Calculated properties

PBE+D3 run on FeTe2O5Br in P21/c, no. 14 (remark: D3 may have made this false) finished: calculated bandgap = 1.00 eV
evGW0 run on Tl2TeBr6 in P4/mnc, no. 128, lattice parameters and atomic positions from r2SCAN+rVV10 finished: calculated bandgap = 3.38 eV [measured: optical gap 2.06 eV (optical)]
r2SCAN0 run on CaGa2O4 in Pna21 finished: calculated bandgap = 6.09 eV
RPBE run on IrSe2 in Pnma finished: calculated bandgap = 0.00 eV [measured: band gap 1.0 eV (powder, 300 K, optical absorption)]
HSEsol run on sodium telluride in Fm-3m, no. 225 finished: calculated bandgap = 2.84 eV
optB88-vdW run on KIn(TeO3)2 in Pnma finished: calculated bandgap = 2.83 eV
MS2 run on uranium(IV) oxide in Fm-3m, no. 225 finished: calculated bandgap = 0.50 eV [measured: band gap 1.87 eV (approximate value)]
r2SCAN's gap plus its shift to 300 K, by r2SCAN's harmonic phonons, and in part a learned potential's expansion of a structure that it relaxed and DFT didn't run on cobalt diphosphide in P21/c, no. 14, at the r2SCAN geometry finished: calculated bandgap = 0.39 eV [measured: band gap 0.34 eV (powder, temperature dependence of resistivity)]
G0W0@HSE06 run on Cs2Hg3I8 in Cm, no. 8, lattice parameters and atomic positions from r2SCAN+rVV10 finished: calculated bandgap = 3.49 eV
PBEsol with ACBN0's U's run on Sm2Ti2O5S2 in I4/mmm, no. 139, at the r2SCAN geometry (remark: 4f levels left out) finished: calculated bandgap = 0.91 eV [measured: band gap 2.1 eV]
B3LYP run on Tl6SI4 in P4/mnc, no. 128 (remark: it relaxed far from the starting structure) finished: calculated bandgap = 3.07 eV [measured: band gap 2.04 eV (direct)]
revPBE run on zinc dibromide in I41/acd, no. 142 (remark: it relaxed far from the starting structure) finished: calculated bandgap = 3.61 eV
HSEsol run on seligmannite PbCuAsS3 finished: calculated bandgap = 1.65 eV [measured: band gap 1.33 eV (295 K)]
r²SCAN run on monoclinic chromium monosulfide finished: calculated bandgap = 0.22 eV
r2SCAN+rVV10 run on Ba2ZnV2O8 in P21/c finished: calculated bandgap = 3.90 eV
HSE06+D3 run on strontium nitrate in Pa-3, no. 205 finished: calculated bandgap = 5.98 eV
vdW-DF3-opt2 run on α-strontium orthophosphate in R-3m, no. 166 finished: calculated bandgap = 5.62 eV
r2SCAN+rVV10, corrected for spin-orbit coupling run on beta-Bi2Mo2O9 finished: calculated bandgap = 2.69 eV [measured: optical gap 2.7 eV (direct transition assumed, diffuse reflectance Tauc plot)]
PBE0 run on Ag2GeS3 in Cmc21 finished: calculated bandgap = 2.38 eV [measured: band gap 1.98 eV (optical absorption edge)]
r2SCANh run on NaBa2Cu3S5 in C2/m, on the r2SCAN structure finished: calculated bandgap = 1.32 eV
LDA run on SrSn2Se4 in Fdd2, no. 43 (remark: it relaxed far from the starting structure) finished: calculated bandgap = 1.05 eV
QSGW with the vertex run on cadmium telluromolybdate in P-421m, no. 113, lattice parameters and atomic positions from r2SCAN+rVV10 finished: calculated bandgap = 5.40 eV [measured: band gap 3.59 eV (tetragonal)]
G0W0@HSE06 run on K4Ge(P2S6)2 in C2/c, no. 15, lattice parameters and atomic positions from r2SCAN+rVV10 finished: calculated bandgap = 4.18 eV [measured: K4Ge(P2S6)2 (monoclinic): band gap 3.0 eV (single crystal)]
HSEsol run on ferroelectric LiNbO3 in R3c finished: calculated bandgap = 5.09 eV [measured: optical gap 3.8 eV (single crystal, approximate, absorption edge at 330 nm)]